Calculated properties

MoSeS (space group C2/m), sheet, 2 layers
functional: PBE+D3(BJ)
ionization potential: 5.20 eV

PtCu2 (space group Immm), (001) surface, 11.9 Å film
functional: MEAM (force field)
surface energy: 1.30 J/m²

Al4B4N7As (space group Pm), N-site C (CN) (site 2 of 7), 3.57% C substitution
functional: r2SCAN+rVV10
remark: doubtful: the k-mesh, or the interpolation on it, may be too coarse
density of states within about 0.4 eV of the Fermi level: 0.015 states/eV per atom

RhCu2 (space group I4/mmm)
functional: PET-MAD-S 1.6 (machine-learned potential)
energy of formation: 0.07 eV per atom

CaLa2S4 (calcium lanthanum sulphide) (space group I-42d), S-site Se (SeS), 1 of 16 replaced
functional: r2SCAN
lattice constant a: 8.709 Å
lattice constant c: 8.775 Å
mean distance from the doped site to its 9 nearest neighbours: 3.165 Å
change in volume per atom: 0.837 %

TiSnS4 (space group C2/m), nanosheet, 1 monolayer
functional: PBE+D3(BJ)
cleavage energy: 0.39 J/m²

B2 CoFe (space group Pm-3m)
functional: PBE
net moment: 2.29 μB per atom
experiment: net moment 2.42 μB/atom (at room temperature, by vibrating sample magnetometry, on an annealed powder)

SiGe(100) slab (space group Ama2), 7.8 Å thick hydrogen-passivated film
functional: LDA
ionization potential: 4.69 eV

CrSnO4 (space group Cmmm), (100) surface, 9.8 Å film
functional: PBEsol+U
calculated band gap: 0.00 eV

TiSnSe4, Sn-site Sb (SbSn) in a sheet, 25% Sb substitution
functional: PBEsol
height between the outermost atoms: 3.177 Å
mean distance from the doped site to its 6 nearest neighbours: 2.717 Å
change in area per atom: 0.462 %

GeSb2S4 (space group R3m)
functional: LDA
elastic constant C13: 30.34 GPa
elastic constant C33: 62.44 GPa
elastic constant C44: 43.51 GPa
Poisson's ratio (Hill average): 0.224

BiSb3Se2Te4, Ge substituting for Sb (site 2 of 3) in a sheet, 1 in 6
functional: LDA
work function: 5.13 eV